Crystal	Space group	System	Method	Remark	Average volume per atom [Å^3/atom]	lab value
tetragonal CdGaOY2	#123	-	r²SCAN	-	20.3	-
ScIrRh2	P4/mmm	-	MACE-MPA-0 (machine-learned potential)	-	15.3	-
monoclinic Te6TiVZr	#8	under biaxial strain of -0.8% in the (001) plane	rVV10	-	28.4	-
orthorhombic CGe5Si4	#44	-	r²SCAN	-	19.2	-
monoclinic AlCuMgSe3	#8	-	AM05	-	23.5	-
orthorhombic ordered MgHfSb0.5As0.5	#63	under biaxial strain of -1% in the (001) plane	r²SCAN	-	21.2	-
triclinic H7N3O2Sn2	#2	-	r2SCAN+D3(BJ)	doubtful	11.9	-
AgBiTe2	R3m	-	GGA-PBEsol	-	35.8	AgBiTe2 (P-3m1): volume 29.89 Å³/atom (diffraction)
trigonal BaO6RuTi	#149	-	r²SCAN	-	14.7	-
La2CoPtC	P4/mmm	-	HSE	-	20.1	-
monoclinic Al2Cl2SSe	#6	uniaxially strained by -1.2% along [010]	rev-vdW-DF2	-	24.5	-
CdIn2O4	R3m	-	HSE	-	13.8	CdIn2O4 (Fd-3m): volume 13.75 Å³/atom (diffraction)